Calculated properties

| Crystal | Symmetry | System | Method | Remark | Result | observed |
|---|---|---|---|---|---|---|
| ZrAl₂ | P6/mmm | uniaxially strained by -4.5% along [11̄00], zero transverse strain | HSE | - | density of states within about 0.2 eV of the Fermi energy 0.281 states/eV per atom; average vF 8.328 10⁵ m/s; elastic strain energy 27.93 meV atom⁻¹; uniaxial stress (tension positive) -11.85 GPa | - |
| B₅P₂AsBiSb | P1 | - | GGA-PBEsol | - | isotropic aggregate VP 6.867 km s⁻¹; polycrystalline shear wave velocity 4.364 km s⁻¹; Debye temperature (elastic) 585.7 K | - |
| Au₂CdSiSeTe₃ | Cm | - | SevenNet-l3i5 (machine-learned potential) | without LO-TO splitting | highest optical phonon frequency at Γ 338 cm-1 | - |
| Ba2BiSbO6 | R-3 | - | GGA-PBEsol | - | frequency of the lowest Γ-point optical mode (negative values denote imaginary frequencies) 19.98 cm-1; average high-frequency dielectric constant 5.517; directionally averaged long-wavelength refractive index 2.349; refractive index difference ne − no -0.054 | - |
| Lu₄S₂TeSeH₄ | C2/m | - | PET-OMAD-S (machine-learned potential) | - | frequency of the lowest Γ-point optical mode (negative values denote imaginary frequencies) 47.11 cm-1 | - |
| Cu₆Si₂N | Fm3̄m | - | HSE | doubtful | density of states within about 0.2 eV of the Fermi energy 0.360 states/eV per atom | - |
| RbLiCdS₂ | P3m1 | - | GGA-PBEsol | - | frequency of the lowest Γ-point optical mode (negative values denote imaginary frequencies) 64.89 cm-1; average high-frequency dielectric constant 4.674; directionally averaged long-wavelength refractive index 2.162 | - |
| Sn₂O₃ | P2₁/c | -2.25% (001) biaxial strain, out-of-plane dimension fixed | GGA-PBEsol | - | static relative permittivity 22 | - |
| Ta₃PtB₄ | Pmmm | - | PET-OMat-S (machine-learned potential) | - | average volume per atom 11 Å³/atom | - |
| KTlPb₂Br₆ | R3 | - | r²SCAN | - | calculated band-gap energy 2.9 eV | - |
| RuAl₃ | Pmmn | - | GGA-PBEsol | - | dimensionless electron–phonon coupling λel-ph 0.501; 300 K electron mean free path 7.367 nm | - |
| β-brass (CuZn) | Pm3̄m | - | GGA-PBEsol | - | compression modulus 141 GPa | bulk modulus = 116.2 GPa (from measured elastic constants) |
| Sr₄MgSe₅ | R3̄m | - | mTASK | - | calculated lowest direct bandgap 4.707 eV | - |
| LiBaAs | P4/nmm | - | GGA-PBEsol | - | Voigt–Reuss–Hill shear modulus 22.71 GPa; E_VRH 56.50 GPa; elastic tensor component C11 73.30 GPa; elastic tensor component C12 15.27 GPa; elastic tensor component C13 24.79 GPa; elastic tensor component C33 55.32 GPa | - |
| W2AuPd3 | Pmm2 | - | HSE03 | - | average volume per atom 15 Å³/atom | - |
| BaCuAgGeS₃Se | P1 | - | HSE | - | calculated lowest direct bandgap 2.012 eV | - |
| Cu₂ZnSnSe₂S₂ | Cmm2 | - | GGA-PBEsol | - | average volume per atom 21 Å³/atom | - |
| LaYPd₂ | P4/mmm | - | GGA-PBEsol | - | frequency of the lowest Γ-point optical mode (negative values denote imaginary frequencies) 55.34 cm-1 | - |
| GaAl₅P₅As | Cm | (001)-plane biaxial strain: +2% | GGA-PBEsol | - | static relative permittivity 11 | - |
| In₅Al₂As₄Bi₃ | R3m | fixed In₅Al₂As₄Sb₃ cell | GGA-PBEsol | - | calculated band-gap energy 0.0 eV | - |
| Sc3CoRuNi | I4/mmm | - | SevenNet-l3i5 (machine-learned potential) | - | average volume per atom 16 Å³/atom | - |
| HfZr₄ | Immm | (010)-plane biaxial strain: -1% | HSE | - | calculated band-gap energy 0.0 eV | - |
| AgCuSi | P6̄m2 | - | HSE | - | average volume per atom 15 Å³/atom | - |
| KHS | P21/m | +1.2% biaxial strain in the (001) plane | r²SCAN | - | average volume per atom 24 Å³/atom | - |
| In₄Co | I4/mmm | - | SevenNet-l3i5 (machine-learned potential) | - | average volume per atom 23 Å³/atom | - |
| FeRh3Al2 | P4/mmm | +3% uniaxial strain along [100], other dimensions held | PBEsol+SOC | - | density of states within about 0.2 eV of the Fermi energy 0.571 states/eV per atom; maximum atom-resolved spin moment 3.167 Bohr magnetons; largest orbital moment magnitude on any atom 0.068 Bohr magnetons | - |
| β-cristobalite-type GeO₂ | I4̄2d | uniaxially strained by -1.2% along [001] | r²SCAN | - | elastic strain energy 0.268 meV atom⁻¹; uniaxial stress (tension positive) -0.402 GPa | - |
| delafossite CuAlO2 | R-3m | +2% uniaxial strain along [0001], other dimensions held | rigid-ion Morse (force field) | - | elastic strain energy 8.824 meV atom⁻¹; uniaxial stress (tension positive) 13.82 GPa | - |
| CdGe₄Te₅ | I4/mmm | - | PET-OMat-S (machine-learned potential) | - | frequency of the lowest Γ-point optical mode (negative values denote imaginary frequencies) -91.01 cm-1 | - |
| Cd₂Sn₂AsP₂Sb | C2 | - | PET-OMat-S (machine-learned potential) | - | ΔEf -0.1 eV atom⁻¹ | - |
| Ti₃Pt₃SnSi₂ | Imm2 | - | HSE | - | calculated lowest direct bandgap 1.708 eV | - |
| cubic antiperovskite Ca₃NSb | - | P = 3 GPa | GLLB-SC | - | calculated lowest direct bandgap 1.495 eV | - |